{"compound": "V3AlO6", "space_group": "R3, rhombohedral", "system": "-1.2% uniaxial strain along [0001]", "method": "SevenNet-0 (machine-learned potential)", "volume per atom [A^3/atom]": 10.2}
{"compound": "HfS2", "space_group": "Fd-3m, cubic", "method": "r2SCAN meta-GGA", "volume per atom [A^3/atom]": 23.0}
{"compound": "InGaAl2P4", "space_group": "R3m", "system": "-0.75% biaxial strain in the (10-10) plane", "method": "MACE-MPA-0 (machine-learned potential)", "volume per atom [A^3/atom]": 22.0}
{"compound": "RuO2", "space_group": "Fm-3m", "system": "at 6 GPa", "method": "PET-OMat-S (machine-learned potential)", "volume per atom [A^3/atom]": 9.2, "experiment": "RuO2 (P42/mnm) at ambient pressure: volume 10.45 Å³/atom (diffraction)"}
{"compound": "Hf2Ag", "space_group": "I4/mmm", "method": "DFT (PBEsol)", "volume per atom [A^3/atom]": 19.8}
{"compound": "cubic perovskite PbCsF3", "system": "+1.5% biaxial strain in the (001) plane", "method": "DFT (PBE)", "volume per atom [A^3/atom]": 24.1, "experiment": "unstrained PbCsF3 (Pm-3m): volume 21.77 Å³/atom (diffraction)"}
{"compound": "NbTi2N3", "space_group": "Immm, orthorhombic", "method": "r2SCAN meta-GGA", "volume per atom [A^3/atom]": 9.9}
{"compound": "TaSbO5", "space_group": "I4mm, tetragonal", "method": "DFT (PBE)", "volume per atom [A^3/atom]": 19.1}
{"compound": "NiZr", "space_group": "Pm-3m", "method": "EAM (force field)", "volume per atom [A^3/atom]": 15.6, "experiment": "NiZr (Cmcm): volume 16.65 Å³/atom (diffraction)"}
{"compound": "Ge2ZrTiO6", "space_group": "I4mm", "method": "MACE-MPA-0 (machine-learned potential)", "volume per atom [A^3/atom]": 14.2}
{"compound": "LaScB2O6", "space_group": "R-3", "system": "+1.5% uniaxial strain along [11-20]", "method": "MACE-MPA-0 (machine-learned potential)", "volume per atom [A^3/atom]": 12.1}
{"compound": "CdHgZnTe3", "space_group": "Cm", "method": "r2SCAN meta-GGA", "volume per atom [A^3/atom]": 32.9}
{"compound": "In3P2Sb", "space_group": "Imm2, orthorhombic", "method": "optB88-vdW", "volume per atom [A^3/atom]": 29.3}
{"compound": "Ni5Ge3", "space_group": "C2/c", "method": "TPSS", "volume per atom [A^3/atom]": 12.1}
{"compound": "ordered Hf0.5Zr0.5MoO4", "space_group": "C222, orthorhombic", "method": "DFT (PBEsol)", "volume per atom [A^3/atom]": 13.4}
{"compound": "GaInAsI", "space_group": "P-6m2, hexagonal", "method": "DFT-LDA", "remark": "doubtful: it relaxed to a cell whose proportions differ from the given one's by over 8%", "volume per atom [A^3/atom]": 29.8}
{"compound": "Al2CoFeAs2", "space_group": "R-3m, rhombohedral", "system": "+2% biaxial strain in the (11-20) plane", "method": "MACE-MPA-0 (machine-learned potential)", "volume per atom [A^3/atom]": 15.4}
{"compound": "Mo2RhNiAl4", "space_group": "R-3m", "method": "r2SCAN meta-GGA", "volume per atom [A^3/atom]": 13.8}
{"compound": "Fe2BiLaO6", "space_group": "R3, rhombohedral", "system": "-0.8% biaxial strain in the (0001) plane", "method": "r2SCAN meta-GGA", "volume per atom [A^3/atom]": 12.3}
{"compound": "Cu2TlTe2", "space_group": "I4/mmm", "method": "SCAN", "volume per atom [A^3/atom]": 24.4}
{"compound": "CuAu-ordered In0.5Ga0.5Sb", "system": "+0.8% uniaxial strain along [100]", "method": "PET-OMat-S (machine-learned potential)", "volume per atom [A^3/atom]": 33.3}
{"compound": "Ca2LaTaO6", "space_group": "I4/m", "method": "PET-OMat-S (machine-learned potential)", "volume per atom [A^3/atom]": 14.8}
{"compound": "hexagonal V2N", "system": "-0.5% uniaxial strain along [11-20]", "method": "DFT (PBEsol)", "volume per atom [A^3/atom]": 10.3}
{"compound": "ScAg2In", "space_group": "Fm-3m", "method": "WC", "volume per atom [A^3/atom]": 18.7, "experiment": "volume 18.97 Å³/atom (diffraction)"}